According to PET-OMat-S (machine-learned potential), orthorhombic ScTa2V in No. 25 (remark: without LO-TO splitting) has a top optical phonon of 239 cm-1.
At the Tersoff (force field) level, GeSi2 in Imm2 (at 2 GPa) (remark: without LO-TO splitting) shows a top optical phonon of 530 cm-1.
At the PBE level, a 2D slab of WSe2 (on the lattice of WS2) (remark: without LO-TO splitting) shows a top optical phonon of 308 cm-1.
At the PET-OMat-S (machine-learned potential) level, orthorhombic Mn5FeGe2 in No. 38 (remark: without LO-TO splitting) shows a top optical phonon of 288 cm-1.
At the SevenNet-l3i5 (machine-learned potential) level, tetragonal WGeSi in No. 107 (-0.75% biaxial strain in the (001) plane) (remark: without LO-TO splitting) shows a top optical phonon of 417 cm-1.
At the LDA level, CsSnI2Br in P4/mmm (+2.4% biaxial strain in the (001) plane) (remark: without LO-TO splitting) shows a top optical phonon of 69 cm-1.
At the r²SCAN level, fluorite-type CoSi2 in Fm-3m (remark: without LO-TO splitting) shows a top optical phonon of 350 cm-1.
According to rigid-ion Morse (force field), beta-quartz SiO2 (remark: without LO-TO splitting) has a top optical phonon of 1077 cm-1. As measured, SiO2 (P42/mnm) has a highest zone-centre phonon of 966.2 cm⁻¹ (Raman).
At the PBE level, B4 ZnO (remark: without LO-TO splitting) shows a top optical phonon of 511 cm-1. When ZnO (P63mc) is measured, the highest zone-centre phonon is 552 cm⁻¹ (the silent B1 mode, at 10 K, by inelastic neutron scattering, on a single crystal).
At the GFN1-xTB (tight binding) level, a sheet of NbSe2 (remark: without LO-TO splitting) shows a top optical phonon of 266 cm-1.
According to PBE+D3(BJ), InGaSe2 in P-6m2 (remark: without LO-TO splitting) has a top optical phonon of 289 cm-1.
At the LDA level, hexagonal ordered W0.5Mo0.5Se2 in No. 187 (+3% biaxial strain in the (0001) plane) (remark: without LO-TO splitting) shows a top optical phonon of 345 cm-1.
At the PET-OMat-S (machine-learned potential) level, a sheet of WPCl (remark: without LO-TO splitting) shows a top optical phonon of 370 cm-1.
At the GFN1-xTB (tight binding) level, orthorhombic ordered Sn0.125Si0.875 in No. 38 (remark: without LO-TO splitting) shows a top optical phonon of 459 cm-1.
At the PET-OMat-S (machine-learned potential) level, monoclinic ZrNb2MoN4 in No. 10 (remark: without LO-TO splitting) shows a top optical phonon of 533 cm-1.
According to PET-MAD-S 1.6+D3(BJ) (machine-learned potential), CuAu-ordered Al0.5Ga0.5N (-1% biaxial strain in the (001) plane) (remark: without LO-TO splitting) has a top optical phonon of 717 cm-1.